First-principles data

lithium iodide [P-3m1], +0.5% strain applied along the [1-100] axis by HSE06+D3 -> cell parameter a 4.623 angstrom, c 7.061 angstrom, density ρ 3.416 g/cc, average nearest-neighbor distance 2.736 angstrom, smallest first-neighbour distance of iodine 2.736 angstrom, longest center-to-vertex distance in the I coordination polyhedron 2.816 angstrom; vs lab value: unstrained LiI (Fm-3m): density 4.08 g/cm³ (theoretical density)
PtSe [P42/mmc] by r2SCAN meta-GGA -> cell parameter a 3.669 angstrom, c 6.432 angstrom, density ρ 10.51 g/cc, average nearest-neighbor distance 2.440 angstrom, average bond length from Se to its 4 closest atoms 2.440 angstrom
TiNiSi4 [R-3m] by r2SCAN meta-GGA -> cell parameter a 3.657 angstrom, c 22.70 angstrom, density ρ 4.147 g/cc, average nearest-neighbor distance 2.354 angstrom
BiSbIn2O6 [Pmn21], +1% strain applied along the [001] axis by r2SCAN meta-GGA -> cell parameter a 8.029 angstrom, b-axis length 6.105 angstrom, c 5.574 angstrom, density ρ 7.979 g/cc, average nearest-neighbor distance 2.110 angstrom, smallest first-neighbour distance of bismuth 2.151 angstrom
Bi4Te4SeS [P2/m] by r2SCAN+D3(BJ) -> cell parameter a 7.410 angstrom, b-axis length 4.277 angstrom, c 10.52 angstrom, density ρ 7.467 g/cc, average nearest-neighbor distance 3.031 angstrom, conventional unit-cell parameter β 103.6 degrees
lanthanum oxybromide [P4/nmm] by r2SCAN meta-GGA -> cell parameter a 4.138 angstrom, c 7.641 angstrom, density ρ 5.960 g/cc, average nearest-neighbor distance 2.695 angstrom; vs lab value: a = 4.145, c = 7.359 Å (PbFCl type), density 6.11 g/cm³ (PbFCl type, X-ray density from lattice constants, X-ray diffraction)
cobalt monoxide [Cmc21] by DFT (PBEsol) -> cell parameter a 3.104 angstrom, b-axis length 5.092 angstrom, c 5.302 angstrom, density ρ 5.938 g/cc, average nearest-neighbor distance 1.887 angstrom; vs lab value: CoO (Fm-3m): density 6.44 g/cm³ (single crystal, 298 K)
lanthanum yttrium oxide [P-6m2] by r2SCAN meta-GGA -> cell parameter a 6.158 angstrom, c 3.149 angstrom, density ρ 4.428 g/cc, average nearest-neighbor distance 2.338 angstrom
disilicon dinitride oxide [Cmc21] by r2SCAN meta-GGA -> cell parameter a 8.885 angstrom, b-axis length 5.501 angstrom, c 4.856 angstrom, density ρ 2.803 g/cc, average nearest-neighbor distance 1.663 angstrom, smallest first-neighbour distance of silicon 1.625 angstrom; vs lab value: a = 8.891, b = 5.478, c = 4.83 Å (diffraction, on the paper's own axes), density 2.8 g/cm³ (theoretical (fully dense) density)
Sn3Ge4C3 [Cm] by r2SCAN meta-GGA (remark: doubtful: the k-mesh, or the interpolation on it, may be too coarse) -> cell parameter a 21.38 angstrom, b-axis length 3.319 angstrom, mean nearest-neighbour distance of Ge 2.107 angstrom
In3Al2P2As3 [R3m] by r2SCAN meta-GGA -> cell parameter a 4.135 angstrom, c 50.80 angstrom, density ρ 4.537 g/cc, average nearest-neighbor distance 2.488 angstrom
B2AsSb [P-4m2] by r2SCAN meta-GGA -> cell parameter a 3.549 angstrom, c 5.044 angstrom, density ρ 5.706 g/cc, average nearest-neighbor distance 2.149 angstrom, smallest first-neighbour distance of arsenic 2.119 angstrom, longest center-to-vertex distance in the As coordination polyhedron 2.119 angstrom
SnZnSe2 [R3m], pressure: 2 GPa by r2SCAN+D3(BJ) -> cell parameter a 3.916 angstrom, c 23.06 angstrom, density ρ 5.563 g/cc, average nearest-neighbor distance 2.526 angstrom, smallest first-neighbour distance of zinc 2.363 angstrom, longest center-to-vertex distance in the Zn coordination polyhedron 2.363 angstrom
iodine trifluoride [Cmc21], pressure: 4 GPa by rVV10 -> cell parameter a 5.131 angstrom, b-axis length 7.095 angstrom, c 6.663 angstrom, density ρ 5.035 g/cc, average nearest-neighbor distance 2.010 angstrom, smallest first-neighbour distance of fluorine 1.939 angstrom
Co4ZrTaSi4 [Cmmm] by r2SCAN meta-GGA -> cell parameter a 5.167 angstrom, b-axis length 9.620 angstrom, c 5.168 angstrom, density ρ 8.019 g/cc, average nearest-neighbor distance 2.333 angstrom, smallest first-neighbour distance of tantalum 2.830 angstrom
KLaTe2 [R-3m] by DFT (PBEsol) -> cell parameter a 4.644 angstrom, c 24.20 angstrom, density ρ 4.775 g/cc, average nearest-neighbor distance 3.283 angstrom, average bond length from La to its 6 closest atoms 3.206 angstrom; vs lab value: a = 4.666 Å (single crystal, single-crystal X-ray diffraction)
Ta3Ru4Cu [Pmmm] by r2SCAN meta-GGA -> cell parameter a 3.230 angstrom, b-axis length 4.309 angstrom, c 8.632 angstrom, density ρ 13.97 g/cc, average nearest-neighbor distance 2.624 angstrom
hawleyite (cadmium sulphide), (111) biaxial strain, ε = +3% by r2SCAN meta-GGA -> cell parameter a 5.950 angstrom, density ρ 4.564 g/cc, average nearest-neighbor distance 2.560 angstrom, smallest first-neighbour distance of sulfur 2.560 angstrom, longest center-to-vertex distance in the S coordination polyhedron 2.584 angstrom, ε_zz (z normal to the (111) plane) -2.694 %; vs lab value: unstrained CdS (cubic, F-43m): a = 5.82 Å (X-ray diffraction), density 4.82 g/cm³
ZrNi2P2 [I4/mmm] by r2SCAN meta-GGA -> cell parameter a 3.692 angstrom, c 9.458 angstrom, density ρ 6.968 g/cc, average nearest-neighbor distance 2.349 angstrom, smallest first-neighbour distance of nickel 2.225 angstrom, longest center-to-vertex distance in the Ni coordination polyhedron 2.225 angstrom
Mg2HgSTe2 [Imm2] by r2SCAN meta-GGA -> cell parameter a 4.448 angstrom, b-axis length 4.465 angstrom, c 18.46 angstrom, density ρ 4.860 g/cc, average nearest-neighbor distance 2.658 angstrom
NbPdGa [I4mm] by r2SCAN meta-GGA -> cell parameter a 2.907 angstrom, c 11.01 angstrom, density ρ 9.607 g/cc, average nearest-neighbor distance 2.669 angstrom
Pt2Si [P-62m] by r2SCAN meta-GGA -> cell parameter a 6.475 angstrom, c 3.611 angstrom, density ρ 15.89 g/cc, average nearest-neighbor distance 2.410 angstrom; vs lab value: a = 6.525, c = 3.603 Å (C22), density 16.271 g/cm³ (β, Fe2P type, X-ray density)
B8 barium monoxide, (11-20) biaxial strain, ε = -1% by HSE06 hybrid DFT -> cell parameter a 3.762 angstrom, c 6.529 angstrom, density ρ 6.304 g/cc, average nearest-neighbor distance 2.707 angstrom, smallest first-neighbour distance of oxygen 2.707 angstrom, longest center-to-vertex distance in the O coordination polyhedron 2.734 angstrom; vs lab value: unstrained BaO (cubic, Fm-3m): density 5.992 g/cm³ (single crystal, 298 K)
Sn6STe5 [P-3m1] by r2SCAN meta-GGA -> cell parameter a 4.441 angstrom, c 21.72 angstrom, density ρ 6.189 g/cc, average nearest-neighbor distance 3.121 angstrom, smallest first-neighbour distance of tellurium 3.171 angstrom, longest center-to-vertex distance in the Te coordination polyhedron 3.178 angstrom